Computed values

## barite-type KClO4
HSE06 results
calculated VBM–CBM gap: 8.01 eV
measured: band gap 6.0 eV (approximate value)

## orthorhombic ZnCoZr (Imma)
r2SCAN results
magnetic moment per atom: 0.29 μ_B/atom

## Cu2Ga2TeSe3 (C2)
HSE06 results
calculated Eg (direct): 1.30 eV
calculated Eg^SOC: 1.19 eV

## monoclinic RhMn4S8 (C2/m)
r2SCAN results
elongation of the Wulff shape: 1.37
flatness of the minimum-surface-energy crystal shape: 1.07
relative area of the most exposed facet family in the Wulff construction: 70 %
Wulff-shape surface energy Σγ_hkl A_hkl/ΣA_hkl: 0.43 J/m^2
E_f of a 5 nm nanoparticle: -0.728 eV/atom
particle sphericity from the Wulff construction: 0.82

## beta-Ga2Se3
r2SCAN results
bulk modulus B0: 34 GPa
measured: bulk modulus 51 GPa (powder, high-pressure X-ray diffraction)

## orthorhombic Sc5PS4 (Immm)
r²SCAN+rVV10 results
elongation of the Wulff shape: 1
flatness of the minimum-surface-energy crystal shape: 1.001
Wulff-shape surface energy Σγ_hkl A_hkl/ΣA_hkl: 0.87 J/m^2
E_f of a 5 nm nanoparticle: -1.949 eV/atom
particle sphericity from the Wulff construction: 0.81

## tetragonal Co4MgScB4 (P4/mmm)
r2SCAN results
V/N: 9.8 Å³/atom

## orthorhombic ZrSc2O (Cmmm)
r2SCAN results
V/N: 17.6 Å³/atom